Simulation summary

When FeCoPtNi in Pmmm, orthorhombic ((010) plane strained biaxially by +2.4%, remaining dimensions unchanged) is calculated with PET-OMat-S (machine-learned potential), the energy relative to the unstrained cell is 17.66 meV/atom and the mean in-plane stress, positive in tension is 9.040 GPa. We ran HSE06@PBE on GeSi2 in I-4m2, tetragonal ([001] axis strained uniaxially by -2%) and found that its computed smallest direct gap is 0.864 eV. When GeSi5 in P3m1, trigonal (pressure: 3 GPa) is calculated with r2SCAN, the volume is 20 Å³ per atom. In experiments on Ni (Fm-3m), the ordered moment is 0.62 μB (for Ni, neutron scattering). When Ni in I4/mmm is calculated with PW91, the largest spin moment on one atom is 0.135 μB. We ran PBEsol on wurtzite mercuric telluride (pressure: 0.5 GPa) and found that its enthalpy relative to the P3221 structure is -17.00 meV/atom. When selenium in Pm-3m, cubic is calculated with optB86b-vdW, the density of states within about 0.2 eV of the Fermi level is 0.506 states/eV per atom, the mean Fermi velocity is 15.72 10⁵ m/s and the energy relative to the P3221 structure is 109.0 meV/atom. When NiCu in Cmmm (at 9 GPa) is calculated with PBE (remark: doubtful), the density of states within about 0.2 eV of the Fermi level is 0.856 states/eV per atom. When K2NiF4-type barium orthoplumbate (shear strain of +1.8% between the [001] and [110] directions) is calculated with PBE, the lowest optical phonon at the zone centre (negative if imaginary) is 59.44 cm⁻¹, the mean electronic relative permittivity is 5.188 and the long-wavelength refractive index (mean over directions) is 2.278. We ran PBE on CdZnSnGeO6 in R3, rhombohedral (shear strain of +1.8% between the [0001] and [1-100] directions) and found that its electron effective mass is 0.18 electron masses. We ran PET-OMat-S (machine-learned potential) on a 2D form of bismuth(III) selenide (remark: without LO-TO splitting) and found that its highest zone-center phonon is 174 cm⁻¹. We ran optB88-vdW on Cd2Bi2S4IBr in Cm, monoclinic and found that its electron effective mass is 0.33 electron masses. We ran LDA on IrCo2 in P-3m1, trigonal ([0001] axis strained uniaxially by -1.2%) (remark: not the ground state) and found that its density of states within about 0.2 eV of the Fermi level is 1.410 states/eV per atom, its mean Fermi velocity is 3.160 10⁵ m/s, its spin polarisation near the Fermi level is -11.04 %, its largest spin moment on one atom is 1.311 μB, its energy relative to the unstrained cell is 2.757 meV/atom and its uniaxial stress, positive in tension is -6.267 GPa.